Calculated properties

Formula	Space group	Method	Cell volume per atom [Å^3/atom]	lab value
monoclinic MgNi2O4	Cm, no. 8	r²SCAN+U	10	-
monoclinic LiPaS2Se	P2_1/m, no. 11	DFT-r2SCAN	23	-
triclinic C12H14N4O5	P-1, no. 2	r²SCAN+rVV10	9	volume 9.66 Å³/atom (150 K, diffraction)
YPt2Ga3	P6/mmm	DFT-r2SCAN	17	-
monoclinic Bi2Ca2O2Se3	C2/m, no. 12	DFT-r2SCAN	23	-
monoclinic C7H5Cl2O2Re	P2_1/m, no. 11	r²SCAN+rVV10	13	volume 13.45 Å³/atom (293 K, diffraction)
MgFeTiO4	P41	r²SCAN+U	11	-
monoclinic C2H10F10N2Np2	C2/c, no. 15	r²SCAN+rVV10	9	volume 9.48 Å³/atom (193 K, diffraction)
hexagonal As2Hf6Pd	P-62m, no. 189	DFT-r2SCAN	19	-
rhombohedral Ni2Se3Sn	R-3m, no. 166	r²SCAN+rVV10	19	-
Tm2V2O7	Fd-3m	r²SCAN+U	11	-
Mg5MnSe6	C2/m	DFT-r2SCAN	20	-